Simulation summary

YTi2Pb2Sb in P4mm, at a pressure of 2 GPa by AM05 -> electronic DOS in a window of about ±0.2 eV centered on the Fermi energy 0.924 states/eV per atom
SrHfO3 in Imma by AM05 (remark: doubtful) -> hole eff. mass (directional harmonic avg.) 2.157 mₑ
KBiHf2O6 in Amm2, at a pressure of 8 GPa by mBJ -> hole eff. mass (directional harmonic avg.) 1.931 mₑ
SrMg2Al in P4/mmm, same cell size and shape as SrMg2Tl by PET-MAD-S 1.6 (machine-learned potential) (remark: doubtful: it relaxed to a cell whose proportions differ from the given one's by over 8%) -> lowest zone-centre optic mode frequency (negative when imaginary) 114.2 cm-1
stannite-type Ag2ZnSnS4 by GGA-PBEsol -> energy relative to the I-4 phase 18.10 meV atom⁻¹
ordered Sn0.125Si0.375Ge0.5 in P-4m2, uniaxial ε_[001] = +1.6%, ε_⊥ = 0 by GFN1-xTB (tight binding) -> computed E_g (direct) 0.419 eV
ordered Ge0.5Si0.5O2 in P63, +3% axial strain in the [0001] direction by rigid-ion Morse (force field) (remark: doubtful) -> strain energy 8.443 meV atom⁻¹, axial stress under uniaxial loading (tensile positive) 4.840 GPa
zinc-blende CdS in F-43m by GGA-PBE (remark: without LO-TO splitting) -> highest phonon wavenumber at q = 0 (without LO–TO splitting) 217 cm-1 [observed: CdS (F-43m): highest zone-centre phonon = 246 cm⁻¹ (film, 4.1 nm, 100 K, in situ resonant Raman)]
Mg2SiO4 in I4/mmm by PET-OMAD-S (machine-learned potential) -> average volume per atom 9 Å^3/atom [observed: Mg2SiO4 (Pnma): volume = 10.37 Å³/atom (diffraction)]
PbZrO2Se in P4/mmm by GGA-PBE -> hole eff. mass (directional harmonic avg.) 0.178 mₑ, isotropic shear modulus μ (Hill approximation) 50.43 GPa, VRH Young's modulus 129.5 GPa, C11 272.7 GPa, C12 102.7 GPa
HfZr2GeO8 in P-4m2 by GGA-PBE -> hole eff. mass (directional harmonic avg.) 1.282 mₑ
GaBiO4 in P3121, +1.5% (0001) biaxial strain by GGA-PBE -> unit-cell parameter a 5.379 Å, c 12.45 Å, theoretical density 5.473 g/cm³, average nearest-neighbor distance ⟨d_NN⟩ 1.893 Å, shortest Bi–X distance (X in the first shell) 2.026 Å, d_max from Bi to its first coordination shell 2.039 Å
YScInN3 in P-3m1 by GGA-PBE -> average electron effective mass 0.31 mₑ
W2MnB2 in P4/mbm by GGA-PBE -> electronic DOS in a window of about ±0.2 eV centered on the Fermi energy 0.463 states/eV per atom, DOS spin polarization near E_F 10.55 %, max. atomic spin moment m_s 1.742 μB
calcite-type FeBO3 by r2SCAN meta-GGA (remark: not the ground state; without LO-TO splitting) -> highest phonon wavenumber at q = 0 (without LO–TO splitting) 1220 cm-1
LaScO3 in P3m1 by GGA-PBE -> hole eff. mass (directional harmonic avg.) 1.932 mₑ
wurtzite GaP in P63mc, -0.5% biaxial strain in the (0001) plane by AM05 -> average electron effective mass 0.18 mₑ [observed: GaP (F-43m): electron mass = 0.25 m_e (n-type, cyclotron mass, B along [100], pulsed-field cyclotron resonance)]
InN in P63/mmc by PET-OMat-S (machine-learned potential) -> average volume per atom 14 Å^3/atom [observed: InN (P63mc): volume = 15.39 Å³/atom (diffraction)]
ScPb2NbO6 in Amm2, -1.5% (001) biaxial strain by WC -> average electron effective mass 0.97 mₑ
PbRu2HfO6 in P4/mmm by MACE-MPA-0 (machine-learned potential) -> C11 292.5 GPa, C12 112.4 GPa, C13 158.2 GPa, C33 290.1 GPa, C44 -6.87 GPa
Cu2ZnSnO4 in P-3m1, -2.4% biaxial strain in the (0001) plane by GGA-PBEsol -> lattice strain perpendicular to the (0001) planes 1.685 %
ordered CdS0.6Se0.4 in R3m by r2SCAN meta-GGA -> average electron effective mass 0.13 mₑ
Ti2AgIn in P4mm, -1% axial strain in the [100] direction by PET-OMat-S (machine-learned potential) (remark: without LO-TO splitting) -> highest phonon wavenumber at q = 0 (without LO–TO splitting) 271 cm-1
Ag2CuSb in Pmn21 by r2SCAN meta-GGA -> theoretical density 9.250 g/cm³, average nearest-neighbor distance ⟨d_NN⟩ 2.810 Å, unit-cell parameter a 4.580 Å, unit cell dimension b 5.261 Å, c 5.976 Å, ⟨d_NN⟩ (Sb site, 12-fold coordination) 2.963 Å